Simulation summary

Calculations on C₈H₂F₄Se₄ in C2/m (at a pressure of 4.5 GPa) with rVV10 yield a mean atomic volume of 14.5 Å^3/atom. Calculations on VZrSb in I4/mmm with HSE06 hybrid DFT yield a mean atomic volume of 19.2 Å^3/atom. With r2SCAN meta-GGA, we obtain for Mn₄V₂GeSi in P4/mmm a mean atomic volume of 11.4 Å^3/atom. With rMS-RPBEl, we obtain for In₂Pd₁₂ZrHf in I4/mmm a mean atomic volume of 15.9 Å^3/atom. Calculations on PtSn₂S₃Se₃ in P3m1 (at a pressure of 1.5 GPa) with CHGNet 0.3.0+D3(BJ) (machine-learned potential) (remark: doubtful: it relaxed to a cell whose proportions differ from the given one's by over 8%) yield a mean atomic volume of 20.9 Å^3/atom. With DFT (PBEsol), we obtain for RuCr₃Mo₂Mn₂ in Pmmm (at a pressure of 3 GPa) (remark: doubtful) a mean atomic volume of 12.5 Å^3/atom. Calculations on rock-salt TiC in Fm-3m (-0.5% uniaxial strain along [110]) with DFT (PBEsol) yield a mean atomic volume of 9.9 Å^3/atom. Experimentally, unstrained TiC (Fm-3m) has a volume of 10.13 Å³/atom (diffraction). Calculations on Sn₃Ge₂Si in P3m1 with r2SCAN meta-GGA yield a mean atomic volume of 28.4 Å^3/atom. With PET-MAD-S 1.6 (machine-learned potential), we obtain for Co₃Sc₆AsP₂ in C2 (at a pressure of 10 GPa) a mean atomic volume of 15.4 Å^3/atom. With DFT (PBEsol), we obtain for Ni₅Ru in Amm2 (+3.6% equibiaxial strain in (010)) a mean atomic volume of 11.5 Å^3/atom. Calculations on Co₃Ti in I4/mmm with TM yield a mean atomic volume of 11.5 Å^3/atom. Experimentally, Co3Ti (Pm-3m) has a volume of 11.38 Å³/atom (diffraction). With PET-OMAD-S+D3(BJ) (machine-learned potential), we obtain for OsO₂F₄ in P6₁ (+1.5% equibiaxial strain in (0001)) a mean atomic volume of 14.6 Å^3/atom. Calculations on Co₈P₈Te₅Se₃ in P1 (-3% equibiaxial strain in (001)) with r2SCAN meta-GGA yield a mean atomic volume of 15.3 Å^3/atom. With r2SCAN meta-GGA, we obtain for AlGaIn₂P₄ in R3m (+1.6% equibiaxial strain in (0001)) a mean atomic volume of 23.5 Å^3/atom. With PET-OMAD-S (machine-learned potential), we obtain for GaInNAs in Pmm2 a mean atomic volume of 18.6 Å^3/atom. Calculations on Cu₄Ge₂TeSSe₄ in Cm (-2% equibiaxial strain in (010)) with r2SCAN meta-GGA yield a mean atomic volume of 21.3 Å^3/atom.